DFT results

When Pb3Si3N8 in No. 174 ((0001)-plane biaxial strain: +0.8%) is calculated with hybrid DFT (HSE06), the relative change in the (0001) interplanar spacing is -0.188 %.
When ZnSiO3 (zinc metasilicate) in No. 161 is calculated with DFT-PBEsol, the K0 is 250 GPa. Experiment gives ZnSiO3 (ilmenite) a bulk modulus of 216 GPa (K' assumed 4, static compression XRD).
We ran DFT (r2SCAN) on InSn2 in No. 139 and found that its electronic DOS in a window of about ±0.2 eV centered on the Fermi energy is 0.481 states/eV per atom and its ⟨vF⟩ is 12.08 10⁵ m/s.
When Al2PSb in No. 40 is calculated with DFT-PBEsol, the energy relative to the I-42d ordering is 27.42 meV per atom.
We ran DFT-PBEsol on IrCoNiSi6 in No. 44 and found that its formation energy is -0.6 eV/atom.
When TiGe2 (titanium digermanide) in No. 139 is calculated with DFT-PBEsol, the electronic DOS in a window of about ±0.2 eV centered on the Fermi energy is 0.912 states/eV per atom and the ⟨vF⟩ is 4.255 10⁵ m/s.
We ran HSE06+D3(BJ) on TaS2 (tantalum disulfide) in No. 42 and found that its electronic DOS in a window of about ±0.2 eV centered on the Fermi energy is 0.588 states/eV per atom and its ⟨vF⟩ is 3.494 10⁵ m/s.
We ran HSE06+D3(BJ) on C3Cl6 in P-1 and found that its computed minimum direct band gap is 4.543 eV.
When Fe2Co in No. 164 ((0001)-plane biaxial strain: +2.4%) is calculated with DFT-PBEsol, the relative change in the (0001) interplanar spacing is -1.349 %.
When Ni3GeSe2 in P63/mmc is calculated with BEEF-vdW, the average volume per atom is 17 Å³ per atom.
We ran MACE-MPA-0 (machine-learned potential) on Cd3PbS2Te2 in No. 6 and found that its average volume per atom is 33 Å³ per atom.
We ran HSE06+D3(BJ) on C26H12Br4GaS14 in No. 11 ((001)-plane biaxial strain: +0.8%) and found that its electronic DOS in a window of about ±0.4 eV centered on the Fermi energy is 0.046 states/eV per atom.
When Ca3CuN2O in No. 123 (ε_[001] = +2%, uniaxial) is calculated with DFT (r2SCAN), the electronic DOS in a window of about ±0.2 eV centered on the Fermi energy is 0.542 states/eV per atom, the strain-induced change in total energy is 3.803 meV per atom and the uniaxial tensile stress (negative in compression) is 3.977 GPa.
We ran HSE06+D3 on C30H12O4 in No. 2 and found that its lattice constant a is 9.085 Å, its length of lattice vector b is 9.343 Å, its lattice constant c is 11.97 Å, its ρ is 1.615 g/cm³, its mean nearest-neighbour (NN) spacing is 1.212 Å and its d_min(H–first shell) is 1.076 Å. When it is measured, a = 9.009, b = 9.437, c = 12.056 Å (single crystal, 298 K, synchrotron single-crystal X-ray diffraction, on the paper's own axes).
When GeSnO4 in No. 5 (pressurized to 7.5 GPa) is calculated with GW (G₀W₀@PBE), the computed minimum direct band gap is 3.142 eV.
We ran LMBJ on Cs2Se5 in C2/m (on the lattice of Cs2Te5) and found that its computed band gap is 1.0 eV.